Simulation summary

YInHfTe5 in P1 by r²SCAN+rVV10 => volume 34.5 Å³/atom
In2NbO5 in P1 by r²SCAN => volume 13.8 Å³/atom
V2NiH6 in Immm by r²SCAN => volume 6.3 Å³/atom
KCoO2 in I-42d by HSE => volume 15.1 Å³/atom; vs expt.: KCoO2 (P4/nmm): volume = 14.36 Å³/atom (diffraction)
Pa2CrSi2 in C2/m by r²SCAN => volume 19.4 Å³/atom
Ba2CaMnSe4 in P21/m by r²SCAN => volume 29.9 Å³/atom
SbAsS3 in Pnma by HSE06+D3 => volume 21.6 Å³/atom
Ag2TaNbTe5 in P-1 by r²SCAN+rVV10 => volume 25.8 Å³/atom
Mg2SiSe4 in I-4 by r²SCAN+rVV10 => volume 25.2 Å³/atom
TeSeO in P21 by r²SCAN+rVV10 => volume 22.2 Å³/atom
Tl(OH)3 in R-3 by r²SCAN+rVV10 => volume 9.8 Å³/atom
Ba2CuO2(BO3) in P21/m by r²SCAN => volume 15.3 Å³/atom
Au2AlP3S12 in P-42m by rev-vdW-DF2 => volume 27.2 Å³/atom
Ni2MoO5 in P-1 by r²SCAN+U => volume 11.3 Å³/atom
CoIn2Te4 in P3m1 by r²SCAN+rVV10 => volume 31.5 Å³/atom
Li2V(PO4)F2 in P21/m by r²SCAN+U => volume 12.5 Å³/atom
HfS2 in P63mc by r²SCAN+rVV10 => volume 22.6 Å³/atom
LaNi3Au2 in P6/mmm by GGA-PBEsol => volume 16.5 Å³/atom
NiTi2NbN5 in Cm by r²SCAN => volume 10.8 Å³/atom
Cu2RhO2F in Pnma by r²SCAN => volume 12.3 Å³/atom
NiGe35Si4 in I-4 by r²SCAN => volume 22.3 Å³/atom
YNb3O6 in P6322 by r²SCAN => volume 12.8 Å³/atom
CoBeB in Cc by r²SCAN => volume 7.6 Å³/atom
Ca3ScAlSb4 in P-43n by r²SCAN => volume 29.3 Å³/atom